DFT results

HfThO₄ [P2₁/c]
functional: HSE06
cell volume per atom: 13.5 Å^3/atom

SrAlGeO₆B [P-3]
functional: r2SCAN
cell volume per atom: 11.5 Å^3/atom

WBeO₄ [P-43m]
functional: r²SCAN+U
cell volume per atom: 10.4 Å^3/atom

AgTeO₃ [P2₁/m]
functional: r2SCAN
cell volume per atom: 13.8 Å^3/atom

FeCrF6 [R-3]
functional: r²SCAN+U
cell volume per atom: 12.1 Å^3/atom

WSi₂O₆ [C2/c]
functional: r²SCAN+U
cell volume per atom: 12.3 Å^3/atom

PdGe₂O₆ [Pbcn]
functional: HSE06
cell volume per atom: 9.5 Å^3/atom

RuSb₄ [P2₁/c]
functional: r²SCAN+rVV10
cell volume per atom: 25.1 Å^3/atom

AlCd₃CuTe₅ [P1]
functional: r²SCAN+rVV10
cell volume per atom: 31.3 Å^3/atom

InNiZrLi [F-43m]
functional: r2SCAN
cell volume per atom: 15.7 Å^3/atom

AlTlFeH₆ [C2/m]
functional: r²SCAN+rVV10
cell volume per atom: 11.8 Å^3/atom

P2O5 [Fdd2]
functional: HSE06
cell volume per atom: 13.1 Å^3/atom
experiment: volume = 12.45 Å³/atom (diffraction)